compound & space group & system & functional & remark & total magnetic moment per atom [μB/atom] & measured \\
\hline
CrMoC2 & #166 & (0001) in-plane biaxial strain of +1% & rSCAN & - & 0.5 & - \\
Mg4VN4 & #215 & +2.4% biaxial strain in (110), no Poisson relaxation & DFT-HSE06 & - & 0.1 & - \\
V2AuAl4 & #63 & - & DFT-PBE & - & 0.0 & - \\
β-Co & - & - & vdW-DF2 & - & 1.7 & saturation moment per atom 1.7 μB (close-packed cubic) \\
Rb4CdMn3F12 & #65 & - & DFT-r2SCAN & - & 0.2 & - \\
Co3Pd2Ni3 & #6 & (001) in-plane biaxial strain of -2% & DFT-PBE & - & 1.0 & - \\
Mn2ZnAl & P4/mmm & - & DFT-PBEsol & - & 1.3 & - \\
ErZn5 & #191 & uniaxial strain ∥ [0001]: -1.5%, transverse dimensions constant & DFT-PBE & doubtful: the cells may be in different spin or electronic states, so their differences needn't come from the stated change & 0.4 & - \\
Fe4Co3Pd & #229 & lattice parameters set to Fe4Co3Ni values & r²SCAN+rVV10 & - & 2.2 & - \\
FePt2 & #139 & lattice parameters set to FeNi2 values & DFT-PBE & - & 0.7 & - \\
FeB & I41/amd & on the lattice of MoB & DFT-PBE & - & 1.1 & unstrained FeB (beta-FeB type, Pnma): saturation moment per atom 0.55 μB (4 K, magnetometry) \\
HgV2P4O14 & #2 & - & r²SCANh & - & 0.2 & - \\